Benchmark for CsSn2Br5 (I4/mcm)

Band gap. In the lab it is 3.3 eV (optical gap, powder, diffuse reflectance). Calculations give 3.04 eV with HSE06+D3, 2.43 eV with DFT-PBE, 2.25 eV with PBEsol+D3, 3.09 eV with DFT-HSE06, 3.85 eV with an optimally tuned hybrid with spin-orbit coupling, 2.31 eV with DFT (LDA), 3.25 eV with HSE06@PBE, 2.30 eV with vdW-DF-cx, 2.70 eV with DFT-r2SCAN, 3.01 eV with HSEsol, 2.61 eV with r2SCAN+rVV10, 2.49 eV with TM, 2.28 eV with DFT-PBEsol and 3.43 eV with TASK.